Simulation summary

Q: What does PBEsol give for InGaSbBi in R3m, no. 160 (under biaxial strain of -1.5% in the (101̄0) plane)?
A: The mean atomic volume is 32.6 Å^3/atom.

Task: estimate the r²SCAN result for WMoO₆ in Fm3̄m, no. 225.
Answer: unit-cell parameter a 7.601 Å, mass per unit volume 5.683 g/cm³ and average nearest-neighbor distance ⟨dNN⟩ 1.897 Å

Task: estimate the PBEsol result for AlSi₂NbO₈ in I4̄m2, no. 119.
Answer: electron effective mass 1.41 m_0

Q: What does PBE+U give for AuNiVF₆ in P4₂nm, no. 102?
A: The unit-cell parameter a is 5.034 Å and the lattice parameter c is 9.828 Å.

Q: What does r²SCAN give for VWO₅ in Pmn2₁, no. 31 (under biaxial strain of +2.4% in the (001) plane)?
A: The largest W–ligand distance in the first coordination shell is 2.259 Å and the lattice strain Δd/d0 of the (001) planes is -1.579 %.

Q: What does MACE-MPA-0 (machine-learned potential) give for KYTi₂O₆ in P4/mmm, no. 123?
A: The mean atomic volume is 11.8 Å^3/atom.

Task: estimate the PBE result for silver copper sulfide (AgCuS) in Cmcm, no. 63 (under biaxial strain of +1.5% in the (001) plane).
Answer: ΔE vs. the undeformed cell 3.286 meV per atom and mean in-plane stress σ∥ (positive = tensile) 1.876 GPa

Q: What does LDA (VWN) give for NbTi₃Si₄ in Pmmm, no. 47 (under biaxial strain of +2.4% in the (001) plane)?
A: The average DOS within approximately ±0.2 eV of the Fermi level is 0.628 states/eV per atom.

Task: estimate the PBEsol result for a sheet of SbInSe2Te (+2% biaxial strain in its plane).
Answer: lowest zone-center optical phonon frequency (negative if imaginary) 25.47 cm^-1

Q: What does PBE give for ScInYGaN₄ in P2/m, no. 10?
A: The calculated band gap Eg is 0.24 eV.

Q: What does PBEsol give for Hf₃ZrN₄ in C2/c, no. 15?
A: The mean atomic volume is 11.4 Å^3/atom.

Task: estimate the PBEsol result for CoFe in R-3m.
Answer: unit-cell parameter a 2.497 Å, lattice parameter c 12.14 Å, mass per unit volume 8.725 g/cm³ and average nearest-neighbor distance ⟨dNN⟩ 2.484 Å
In the lab, CoFe (phase not stated) shows a density of 8.3 g/cm³ (Permendur, nominal 50% Co).

Task: estimate the PBE result for TaMnSi in P6̄2m, no. 189.
Answer: net spin moment 0.20 μB per atom

Q: What does PBE give for a sheet of scandium(III) telluride (Sc₂Te₃) (-1% uniaxial strain along the shortest lattice vector)?
A: The hole effective mass (harmonic mean over directions) is 0.170 m_0, the ΔE vs. the undeformed cell is 0.634 meV per atom and the 2D uniaxial stress σ (positive in tension) is -0.641 N/m.

Q: What does LDA give for a sheet of thallium gallium diselenide (TlGaSe₂) (remark: doubtful)?
A: The ionization potential (IP) is 5.14 eV.

Task: estimate the PBEsol result for B20 MnSi in P213.
Answer: average DOS within approximately ±0.2 eV of the Fermi level 0.674 states/eV per atom, spin polarization near the Fermi level -38.36 % and maximum site-projected spin moment 0.923 Bohr magnetons
When it is measured, the ordered moment is 0.4 μB (B20, for Mn, approximate, helical ordered state).

Q: What does LDA give for Pt₃PdGeSi₃ in Pm, no. 6 (+1% [100] uniaxial strain)?
A: The mean atomic volume is 14.9 Å^3/atom.

Q: What does PBEsol give for YGaP2 in P3m1?
A: The hole effective mass (harmonic mean over directions) is 1.280 m_0.

Task: estimate the LDA result for InGaZnO4 in R3m (+1.6% uniaxial strain along [11-20]).
Answer: calculated band gap Eg 0.90 eV
Experimentally, unstrained InGaZnO4 (R-3m) has a band gap of 3.27 eV (powder, optical gap).

Q: What does optB88-vdW give for a sheet of vanadium diselenide (VSe₂) (ε = +1% along the shortest lattice translation, zero transverse strain) (remark: not the ground state)?
A: The calculated band gap Eg is 0.00 eV.

Q: What does r²SCAN+D3(BJ) give for SnGe₃O₈ in Cmmm, no. 65?
A: The calculated band gap Eg is 2.01 eV.

Task: estimate the r²SCAN result for In₃AlN₄ in Pm, no. 6 (uniaxial [100] strain of +2%, laterally clamped).
Answer: hole effective mass (harmonic mean over directions) 0.244 m_0, ΔE vs. the undeformed cell 4.560 meV per atom and uniaxial normal stress (compression negative) 5.397 GPa

Q: What does r²SCAN give for Heusler AuCuZn₂ in Fm3̄m, no. 225?
A: The mean atomic volume is 14.1 Å^3/atom.
In experiments on AuCuZn2 (Fm-3m), the volume is 14.38 Å³/atom (diffraction).

Q: What does GFN1-xTB (tight binding) give for SiGe in P3m1 (+3% biaxial strain in the (0001) plane, other dimensions held)?
A: The lowest zone-center optical phonon frequency (negative if imaginary) is 51.40 cm^-1.

Q: What does vdW-DF-cx give for Hf₂ZrGeSi₂N₈ in C2, no. 5 (remark: doubtful)?
A: The hole effective mass (harmonic mean over directions) is 1.387 m_0.

Q: What does MACE-MPA-0 (machine-learned potential) give for BaPbGe₂O₆ in P4/mmm, no. 123?
A: The bulk modulus B is 157 GPa.

Q: What does optB86b-vdW give for a sheet of Bi₂Al₂As₃Cl₃?
A: The calculated lowest direct bandgap is 0.910 eV.

Task: estimate the PBE result for PtIrGeSi in Pm, no. 6.
Answer: E_f -0.58 eV atom⁻¹

Task: estimate the PET-OMat-S (machine-learned potential) result for Fe₃Li₃Se₄ in Cm, no. 8 (remark: not the ground state).
Answer: E_f -0.49 eV atom⁻¹

Q: What does PBEsol give for PtNi₃PbSi in P3m1, no. 156?
A: The average DOS within approximately ±0.4 eV of the Fermi level is 0.573 states/eV per atom.

Q: What does bond-order (force field) give for Cd₂ZnTe₃ in Cmc2₁, no. 36 (under biaxial strain of -1% in the (010) plane)?
A: The mean atomic volume is 31.3 Å^3/atom.

Q: What does PET-MAD-S 1.6 (machine-learned potential) give for CoNi₂Si₆ in Immm, no. 71?
A: The mean atomic volume is 12.7 Å^3/atom.